VTe in Cmcm
functional: PBEsol
volume: 20.6 Å³/atom
experimental value: VTe (P63/mmc): volume = 20.61 Å³/atom (diffraction)

WTeO6 in P-3
functional: HLE17
median energy of the optical transitions: 4.226 eV

LiNbN2 in R-3m
functional: PBEsol
electron effective mass: 0.65 m_e

full-Heusler TiCo2Sn
functional: MACE-MPA-0 (machine-learned potential)
volume: 13.9 Å³/atom
experimental value: volume = 14.02 Å³/atom (diffraction)

Ca-Cd-In compound Ca3Cd4In2 in C2/m
functional: PET-OMAD-S (machine-learned potential)
shear modulus (Hill average): 26.82 GPa
Young's modulus (Hill average): 66.63 GPa
Poisson's ratio (Hill average): 0.242
longitudinal speed of sound in a polycrystal: 3.656 km/s
transverse speed of sound in a polycrystal: 2.132 km/s
elastic Debye temperature: 240.8 K

Hg2Mg4S3Se3 in P3m1
functional: PBEsol
formation energy: -0.91 eV/atom

indium nickel oxide InNi7O12 in Im-3
functional: PBEsol
calculated band gap: 0.00 eV

cesium vanadium chloride CsVCl6 in F-43m
functional: PBEsol
formation energy: -1.34 eV/atom

Ta-Co-Cu compound TaCo4Cu in F-43m, ε_biax = +4.5% in the (001) plane
functional: r2SCAN
density of states within about 0.2 eV of the Fermi level: 0.929 states/eV per atom
spin polarisation near the Fermi level: -50.59 %
largest spin moment on one atom: 1.600 μB

magnesium manganese oxide MgMnO3 in Cmcm
functional: r2SCAN
remark: not the ground state; doubtful
electron effective mass: 2.18 m_e

PbNS3 in R-3
functional: LDA
calculated band gap: 0.00 eV

SnGe2Si5 in Pmm2
functional: r2SCAN+rVV10
volume: 22.3 Å³/atom

Ta6GaAl in P-6m2
functional: vdW-DF-C09
remark: doubtful: it includes the strain energy of another functional's geometry
formation energy: 0.01 eV/atom

Nb-Au compound Nb2Au3 in I4/mmm
functional: PET-MAD-S 1.6 (machine-learned potential)
remark: without LO-TO splitting
highest zone-center phonon: 192 cm-1

Sc-Au-Zn compound Sc2Au2Zn3 in C2/m, ε_biax = +1.2% in the (100) plane
functional: PET-OMAD-S (machine-learned potential)
volume: 17.3 Å³/atom

platinous sulfide in P42/m, +1.5% shear deformation between [100] and [001]
functional: sX-LDA
calculated smallest direct gap: 1.292 eV
experimental value: unstrained PtS (P42/mmc): band gap = 0.64 eV (thermal gap)

Mn-Ru-Ga compound Mn2RuGa in P4/mmm, cell parameters taken from Mn2FeGa
functional: PBEsol+DMFT
largest lasting moment of a d shell in the paramagnet: 2.256 μB
largest instantaneous moment of a d shell: 2.792 μB

cesium iron fluoride CsFeF6 in R-3m
functional: r2SCAN
remark: doubtful: two programs disagree under PBEsol
mean distance to the nearest neighbour: 1.925 Å
mean distance from the Fe site to its 6 nearest neighbours: 1.761 Å

Ca-Au-Ag-Al compound Ca3Au2AgAl3 in P-62m
functional: PET-OMAD-S (machine-learned potential)
formation energy: -0.54 eV/atom

CuRh2Se4 in Fd-3m, -2.25% biaxial strain in the (100) plane, other dimensions held
functional: MACE-MPA-0 (machine-learned potential)
energy relative to the unstrained cell: 13.71 meV/atom
mean in-plane stress, positive in tension: -5.099 GPa

L10 MnNi in P4/mmm
functional: r2SCAN
density: 7.841 g/cm³
mean distance to the nearest neighbour: 2.543 Å
lattice constant a: 2.638 Å
lattice constant c: 3.458 Å
mean distance from the Ni site to its 12 nearest neighbours: 2.575 Å
experimental value: a = 2.61, c = 3.49 Å (diffraction)

Ti-Mn-Pd compound Ti4MnPd3 in P4/mmm
functional: r2SCAN+rVV10
formation energy: -0.47 eV/atom

Nb-Mo-Ir-Co compound NbMoIr2Co4 in Amm2
functional: HSE06
magnetic moment: 0.88 μB/atom

strontium niobium nitride Sr3NbN3 in Cmcm
functional: r2SCAN
volume: 20.2 Å³/atom

sodium tin lead bromide Na4SnPb3Br12 in I4/m
functional: HSE06
calculated smallest direct gap: 2.303 eV

Pb2Y2ZnW2O12 in R-3, ε_biax = +0.5% in the (0001) plane
functional: PBE0
calculated band gap: 4.49 eV

calcium magnesium oxide CaMgO4 in P21/c
functional: PBEsol
calculated band gap: 3.42 eV

HfO2 in P42/nmc, -0.8% uniaxial strain along [110]
functional: AK13
calculated band gap: 5.45 eV
experimental value: unstrained HfO2 (phase not stated): band gap = 5.8 eV (approximate)

TaSbO5 in Pmc21
functional: WC
hole mass (harmonic mean over directions): 2.163 m_e

H8Mn3P2O12 in P21/c
functional: PBEsol
remark: not the ground state
shear modulus (Hill average): 30.33 GPa
Young's modulus (Hill average): 78.82 GPa
largest spin moment on one atom: 4.310 μB
Poisson's ratio (Hill average): 0.299
longitudinal speed of sound in a polycrystal: 5.851 km/s
transverse speed of sound in a polycrystal: 3.132 km/s

Cd2Zn4SeTe5 in P3m1
functional: HSE06
calculated smallest direct gap: 1.204 eV
hole mass (harmonic mean over directions): 0.305 m_e

YO2 in I41/amd
functional: TPSS
remark: doubtful: it includes the strain energy of another functional's geometry
energy relative to the C2/m structure: 524.7 meV/atom